| formula | symmetry | system | method | result | measured |
|---|---|---|---|---|---|
| SnSiO4 | P-3m1 | - | HSE | calculated lowest direct bandgap 3.574 eV | - |
| HfO2 | Pca21 | +1% biaxial strain in the (001) plane | GGA-PBE | average volume per atom 11.4 Å³ per atom | unstrained HfO2 (P21/c): volume 11.53 Å³/atom (diffraction) |
| Zn2MgO3 | P6_3mc | - | MACE-MPA-0 (machine-learned potential) | B0 128 GPa | - |
| NaCl-type thulium mononitride | - | - | SevenNet-l3i5 (machine-learned potential) | B0 172 GPa | - |